DFT results

crystal & space group & case & measured & theory & remark & result \\
\hline
CsKO$_{2}$ & C2/c & neutral potassium vacancy (VK), supercell of 32 atoms & - & PBEsol & - & net spin magnetisation per cell 0.999 μB \\
In$_{2}$MnZr$_{2}$S$_{6}$ & C2/m & (010) surface plane, film thickness 16.3 Å & - & HSE06 & not the ground state & magnetization M 0.45 Bohr magnetons per atom \\
Bi6S11I & C2/m & close pair & - & r2SCAN+D3(BJ) & - & closest separation of the I atom pair 3.586 Å \\
CrIr3 & Pmmn & neutral Ir vacancy (site 1 of 2), 32-atom cell, Cr-rich & - & mBEEF & doubtful: it includes the strain energy of another functional's geometry & defect formation energy 1.51 eV \\
Sr$_{2}$Bi$_{3}$ & Pnna & - & a = 15.631, b = 6.793, c = 6.599 Å (diffraction, on the paper's own axes) & r2SCAN & - & lattice parameter along the a axis 15.67 Å; lattice constant b 6.856 Å; lattice constant c 6.655 Å; calculated density 7.454 g cm⁻³; average nearest-neighbor distance 3.284 Å; shortest interatomic contact 3.099 Å \\
BaMg2Ag2Ga2 & R-3m & - & - & HSE06 & - & DOS within ~0.4 eV of E$_{F}$ 0.450 states/eV per atom \\
Cr5Al6 & Immm & - & - & mBEEF & not the ground state & magnetization M 1.31 Bohr magnetons per atom \\
Sc$_{3}$Sn$_{3}$Si$_{2}$ & P$\bar{6}$2m & - & - & MS2 & doubtful: it includes the strain energy of another functional's geometry & excess enthalpy over a mechanical mixture of P$\bar{6}$2m Sc$_{3}$Si$_{5}$ and P$\bar{6}$2m Sc$_{3}$Sn$_{5}$ 20.91 meV atom⁻¹ \\